First-principles data

ordered In0.5Al0.5Sb (P-4m2) was studied in HSE06, where its lattice constant a equals 4.493 angstrom, its c lattice constant equals 12.71 angstrom, its crystal density equals 4.987 g/cm^3, its average nearest-neighbor distance ⟨dNN⟩ equals 2.735 angstrom, its shortest Al–X distance (X in the first shell) equals 2.691 angstrom and its first-shell Al bond distance (max.) equals 2.701 angstrom.

PbO2 (C2/m) (at 6 GPa) was studied in r2SCAN, where its lattice constant a equals 16.28 angstrom, its b-axis length equals 3.453 angstrom, its c lattice constant equals 4.180 angstrom, its crystal density equals 10.46 g/cm^3, its average nearest-neighbor distance ⟨dNN⟩ equals 2.168 angstrom and its shortest Pb–X distance (X in the first shell) equals 2.134 angstrom. In experiments on PbO2 (plattnerite (tetragonal, C4), P42/mnm) at ambient pressure, the density is 9.643 g/cm³.

CaCdO2 (P4/mmm) was studied in HSE06, where its lattice constant a equals 3.360 angstrom, its c lattice constant equals 4.735 angstrom, its crystal density equals 5.732 g/cm^3 and its average nearest-neighbor distance ⟨dNN⟩ equals 2.367 angstrom.

Within r2SCAN, GeS2 (Fdd2) (remark: doubtful: two programs disagree under PBEsol) is found to have a lattice constant a of 11.20 angstrom and a c lattice constant of 7.919 angstrom. Measurements on it find a = 11.66, b = 22.34, c = 6.86 Å (diffraction, on the paper's own axes).

Ba2CaNbO6 (C2/m) (-1.5% uniaxial strain along [100]) was studied in r2SCAN, where its lattice constant a equals 10.25 angstrom, its b-axis length equals 6.012 angstrom, its c lattice constant equals 6.024 angstrom, its crystal density equals 5.479 g/cm^3, its average nearest-neighbor distance ⟨dNN⟩ equals 2.165 angstrom and its shortest Nb–X distance (X in the first shell) equals 1.982 angstrom.

CsVOBrCl3 (P1) (-1% biaxial strain in the (100) plane) was studied in r2SCAN, where its lattice constant a equals 5.487 angstrom, its b-axis length equals 6.233 angstrom, its c lattice constant equals 6.968 angstrom, its crystal density equals 3.177 g/cm^3, its average nearest-neighbor distance ⟨dNN⟩ equals 2.268 angstrom and its shortest Cl–X distance (X in the first shell) equals 2.251 angstrom.

Within HSE06, KNa2P (Pmmn) (-0.75% biaxial strain in the (001) plane) is found to have a lattice constant a of 4.886 angstrom, a b-axis length of 6.397 angstrom, a c lattice constant of 7.146 angstrom, a crystal density of 1.726 g/cm^3, an average nearest-neighbor distance ⟨dNN⟩ of 3.056 angstrom and a shortest P–X distance (X in the first shell) of 2.933 angstrom.

Within r2SCAN, CdHg2S2Se (C2) is found to have a lattice constant a of 7.040 angstrom, a b-axis length of 4.424 angstrom, a c lattice constant of 9.803 angstrom, a crystal density of 7.177 g/cm^3, an average nearest-neighbor distance ⟨dNN⟩ of 2.425 angstrom and a β (conventional cell) of 95.56 degrees.

Within r2SCAN, SrCu2O2 (I4_1/amd) (+1.5% biaxial strain in the (001) plane) is found to have a lattice constant a of 5.538 angstrom, a c lattice constant of 9.744 angstrom, a crystal density of 5.483 g/cm^3, an average nearest-neighbor distance ⟨dNN⟩ of 1.960 angstrom, a shortest Cu–X distance (X in the first shell) of 1.839 angstrom and a first-shell Cu bond distance (max.) of 1.839 angstrom. Measurements on unstrained SrCu2O2 (I41/amd) find a = 5.469, c = 9.826 Å (powder) and a density of 5.54 g/cm³ (single crystal, X-ray density, X-ray diffraction).

Within r2SCAN, ordered Cs0.2Rb0.8Cl (Immm) is found to have a lattice constant a of 4.723 angstrom, a b-axis length of 6.712 angstrom, a c lattice constant of 23.71 angstrom, a crystal density of 2.881 g/cm^3 and an average nearest-neighbor distance ⟨dNN⟩ of 3.307 angstrom.

BaLa2SnO6 (R3) (+1.5% uniaxial strain along [0001]) was studied in r2SCAN, where its lattice constant a equals 6.080 angstrom, its c lattice constant equals 15.96 angstrom, its crystal density equals 6.139 g/cm^3, its average nearest-neighbor distance ⟨dNN⟩ equals 2.206 angstrom, its shortest O–X distance (X in the first shell) equals 2.094 angstrom and its first-shell O bond distance (max.) equals 2.536 angstrom.

Within PBEsol, Cs2PuCl6 (cesium hexachloroplutonate(IV)) (P-3m1) (+2.4% biaxial strain in the (11-20) plane) is found to have a lattice constant a of 7.481 angstrom, a c lattice constant of 6.174 angstrom, a crystal density of 4.086 g/cm^3, an average nearest-neighbor distance ⟨dNN⟩ of 2.811 angstrom, a shortest Cs–X distance (X in the first shell) of 3.643 angstrom and a first-shell Cs bond distance (max.) of 3.827 angstrom. Experimentally, unstrained Cs2PuCl6 (K2GeF6 type, P-3m1) has a = 7.43, c = 6.03 Å (powder).

ordered PbCdS1.5Te0.5 (Pm) (+3% uniaxial strain along [010]) was studied in r2SCAN, where its lattice constant a equals 7.329 angstrom, its b-axis length equals 4.427 angstrom, its c lattice constant equals 7.564 angstrom, its crystal density equals 5.843 g/cm^3, its average nearest-neighbor distance ⟨dNN⟩ equals 2.629 angstrom and its shortest Pb–X distance (X in the first shell) equals 2.755 angstrom.

Within r2SCAN, Ta2NbAsP2 (Amm2) is found to have a lattice constant a of 3.356 angstrom, a b-axis length of 10.08 angstrom, a c lattice constant of 5.813 angstrom, a crystal density of 9.993 g/cm^3, an average nearest-neighbor distance ⟨dNN⟩ of 2.552 angstrom and a shortest P–X distance (X in the first shell) of 2.538 angstrom.

Si3Te4 (R-3m) was studied in rVV10, where its lattice constant a equals 3.990 angstrom, its c lattice constant equals 41.21 angstrom, its crystal density equals 5.215 g/cm^3 and its average nearest-neighbor distance ⟨dNN⟩ equals 2.798 angstrom.

NiAs-type SnCu was studied in r2SCAN, where its lattice constant a equals 4.138 angstrom, its c lattice constant equals 5.013 angstrom, its crystal density equals 8.141 g/cm^3 and its average nearest-neighbor distance ⟨dNN⟩ equals 2.602 angstrom. As measured, SnCu (P63/mmc) has a = 4.198, c = 5.096 Å (NiAs type).

Within r2SCAN, LiTlCl2 (Cmcm) (+3% biaxial strain in the (010) plane) is found to have a lattice constant a of 4.158 angstrom, a b-axis length of 13.88 angstrom, a c lattice constant of 7.314 angstrom, a crystal density of 4.440 g/cm^3, an average nearest-neighbor distance ⟨dNN⟩ of 2.599 angstrom and a shortest Tl–X distance (X in the first shell) of 3.263 angstrom.

Within r2SCAN, ScAl3 (scandium trialuminide) (R-3m) is found to have a lattice constant a of 5.768 angstrom, a c lattice constant of 7.101 angstrom, a crystal density of 3.066 g/cm^3, an average nearest-neighbor distance ⟨dNN⟩ of 2.884 angstrom and an average distance d_avg from Sc to the 12 nearest atoms of 2.889 angstrom. Experiment gives ScAl3 (Pm-3m) a density of 3.032 g/cm³ (X-ray density).

Within HSE06, ordered In0.8Al0.2P0.8Sb0.2 (Imm2) (+0.75% uniaxial strain along [010]) is found to have a lattice constant a of 4.197 angstrom, a b-axis length of 4.229 angstrom, a c lattice constant of 29.58 angstrom, a crystal density of 4.629 g/cm^3, an average nearest-neighbor distance ⟨dNN⟩ of 2.544 angstrom and a shortest P–X distance (X in the first shell) of 2.430 angstrom.

Within r2SCAN, ordered In0.4Ga0.6P0.6As0.4 (R3m) (+1% biaxial strain in the (11-20) plane) is found to have a lattice constant a of 4.064 angstrom, a c lattice constant of 50.25 angstrom, a crystal density of 4.763 g/cm^3, an average nearest-neighbor distance ⟨dNN⟩ of 2.442 angstrom, a shortest As–X distance (X in the first shell) of 2.454 angstrom and a first-shell As bond distance (max.) of 2.658 angstrom.

SiH3Br (monobromosilane) (Pmn2_1) was studied in HSE06+D3, where its lattice constant a equals 7.304 angstrom, its b-axis length equals 5.870 angstrom, its c lattice constant equals 4.595 angstrom, its crystal density equals 1.872 g/cm^3 and its average nearest-neighbor distance ⟨dNN⟩ equals 1.625 angstrom.

Sc2GaAlN4 (P2/m) (+2% uniaxial strain along [100]) was studied in r2SCAN, where its lattice constant a equals 5.358 angstrom, its b-axis length equals 3.058 angstrom, its c lattice constant equals 5.366 angstrom, its crystal density equals 4.909 g/cm^3, its average nearest-neighbor distance ⟨dNN⟩ equals 2.130 angstrom and its shortest Sc–X distance (X in the first shell) equals 2.196 angstrom.

2H-niobium(IV) selenide (+3% biaxial strain in the (0001) plane) was studied in r2SCAN+D3(BJ), where its lattice constant a equals 3.562 angstrom, its c lattice constant equals 12.71 angstrom, its crystal density equals 5.965 g/cm^3, its average nearest-neighbor distance ⟨dNN⟩ equals 2.623 angstrom, its shortest Se–X distance (X in the first shell) equals 2.623 angstrom and its first-shell Se bond distance (max.) equals 2.623 angstrom. In experiments on unstrained NbSe2 (P63/mmc), a = 3.44 Å. In experiments on unstrained NbSe2 (hexagonal, P63/mmc), the density is 6.3 g/cm³ (298 K).

Within r2SCAN, MgCaO2 (R3m) (at 4 GPa) is found to have a lattice constant a of 3.391 angstrom, a c lattice constant of 17.06 angstrom, a crystal density of 2.827 g/cm^3, an average nearest-neighbor distance ⟨dNN⟩ of 2.017 angstrom and an average nearest-neighbor distance at the 4-coordinate Ca site of 2.174 angstrom.